Simulation summary

With r²SCAN0, we obtain for YSc4GaN6 (P-3m1) (on the lattice of YSc4InN6) a computed min. direct gap of 3.237 eV. Calculations on GaAlAsSb (Pmc2_1) with PBEsol yield a computed min. direct gap of 0.151 eV. With HSE06, we obtain for Ga2AlBP4 (R3m) a computed band-gap energy of 1.66 eV. With SG4, we obtain for Zn2ScAl3O8 (R-3m) a lowest optical phonon frequency at Γ (imaginary shown as negative) of 165.9 1/cm. Calculations on RbHS (I4/m) with SCAN0 yield a computed min. direct gap of 5.577 eV. With vdW-DF-C09, we obtain for HgGaSe2 (R-3m) a computed band-gap energy of 0.00 eV. Calculations on CaZr2Ir2 (I4/mmm) (+1.5% biaxial strain in the (001) plane) with rev-vdW-DF2 yield an average DOS within approximately ±0.2 eV of the Fermi level of 0.749 states/eV per atom, a ΔE vs. the undeformed cell of 4.828 meV atom⁻¹ and a mean biaxial stress (tension positive) of 2.211 GPa. With r²SCAN, we obtain for Hg2OS (Cm) a S–neighbour distance averaged over the 4 closest atoms of 2.591 Å. With HSE06, we obtain for V5Mo3 (P4/mmm) (at the lattice parameters of Ta5Mo3) an average DOS within approximately ±0.2 eV of the Fermi level of 1.168 states/eV per atom. With OFR2, we obtain for FeTe (Fm-3m) (remark: not the ground state) a magnetic moment of 1.48 μ_B/atom. With HSE06, we obtain for RbTlCuAuI4 (C2) (uniaxial [100] strain of +0.5%) a unit cell dimension a of 12.24 Å, a lattice constant b of 9.058 Å, a unit-cell edge length c of 8.474 Å, a ρ of 5.138 g cm⁻³, a mean nearest-neighbour distance of 2.789 Å and a distance from copper to the closest atom in its first coordination shell of 2.461 Å. With r²SCAN, we obtain for MnPtNi2 (I-4m2) an atomic volume of 12.7 Å3/atom. With PBEsol, we obtain for Na2CuPS4 (I-4) a bulk modulus K of 36 GPa. Calculations on SrCaPd2O6 (Amm2) with r²SCAN yield an atomic volume of 11.7 Å3/atom. With GAM, we obtain for Co2AlSi3 (Pn-3m) an average DOS within approximately ±0.4 eV of the Fermi level of 0.507 states/eV per atom, a modulus of rigidity (Hill average) of 70.29 GPa, a VRH Young's modulus of 187.9 GPa, a max. Γ phonon freq. (computed cell) of 447.1 1/cm, an alloy formation enthalpy from the Fm-3m parent compounds CoSi2 and CoAl2 of 17.99 meV atom⁻¹ and an isotropic Poisson ratio (VRH) of 0.336. Calculations on Ga4TeSeS2 (R3m) with r²SCAN+D4 yield a computed band-gap energy of 0.83 eV. With PBEsol, we obtain for SrCa2Ga (P4/mmm) (remark: doubtful) an average Fermi velocity of 3.583 10⁵ m/s. With r²SCAN, we obtain for YScAg4 (C2/m) ((010) in-plane biaxial strain of +1.5%) a unit cell dimension a of 9.875 Å, a lattice constant b of 3.559 Å, a unit-cell edge length c of 7.394 Å, a ρ of 7.769 g cm⁻³, a mean nearest-neighbour distance of 2.935 Å and a distance from yttrium to the closest atom in its first coordination shell of 3.050 Å. Calculations on MgZn3S4 (P-43m) with r²SCAN+D4 yield an atomic volume of 20.1 Å3/atom. With r²SCAN, we obtain for Hg4SSe2Te (Cmmm) a bulk modulus K of 65 GPa. Calculations on ScAu2Sn (P4/mmm) with HSE06 yield a bulk modulus K of 105 GPa. When GaSe (P63/mmc) is measured, the volume is 24.13 Å³/atom (diffraction). Calculations on 3R-GaSe with LDA yield an atomic volume of 23.5 Å3/atom. Calculations on Si3Ge7 (R3m) (-1% biaxial strain in the (0001) plane) with PBEsol yield a ΔE vs. the undeformed cell of 2.569 meV atom⁻¹ and a mean biaxial stress (tension positive) of -1.913 GPa. When AlSb (F-43m) is measured, the smallest direct gap is 2.22 eV (single crystal, 300 K, p-type, electroreflectance). Calculations on AlSb (F-43m) ((111) in-plane biaxial strain of +2%) with HSEsol yield a computed min. direct gap of 1.701 eV. Calculations on AuNa3 (I4/mmm) with PBEsol yield an average DOS within approximately ±0.4 eV of the Fermi level of 0.288 states/eV per atom and a max. Γ phonon freq. (computed cell) of 196.5 1/cm. Calculations on Pb2Sn2Se2STe (Cm) ((001) in-plane biaxial strain of +2%) with HSE06 (remark: doubtful: the cells may differ in a second way, such as a distortion that only some of them made, so their differences needn't come from the stated change; without LO-TO splitting) yield a highest-frequency Γ mode without LO–TO splitting of 172 1/cm. Calculations on Ir2InSn (P4/mmm) with HSE06 yield an elastic stiffness constant C33 of 310.9 GPa, an elastic stiffness constant C44 of 42.99 GPa, an isotropic Poisson ratio (VRH) of 0.362, a longitudinal sound velocity v_l (polycrystalline) of 4.335 km s⁻¹, a transverse acoustic velocity v_T in polycrystalline form of 2.014 km s⁻¹ and a Debye temperature Θ_D from the average sound velocity of 264.0 K. Calculations on TaIr2Cu (P4/mmm) with SevenNet-l3i5 (machine-learned potential) yield a lowest optical phonon frequency at Γ (imaginary shown as negative) of 87.25 1/cm. With r²SCAN, we obtain for CsNO2 (Cm) a computed band-gap energy of 2.96 eV. With HSE03, we obtain for Na2ZrF6 (P-62m) a computed min. direct gap of 8.835 eV. With HSE06, we obtain for CaZrPt2Sn (I-4m2) (remark: without LO-TO splitting) a highest-frequency Γ mode without LO–TO splitting of 216 1/cm. Calculations on GaO (Immm) with GFN1-xTB (tight binding) (remark: doubtful: it relaxed to a cell whose proportions differ from the given one's by over 8%) yield an atomic volume of 14.6 Å3/atom.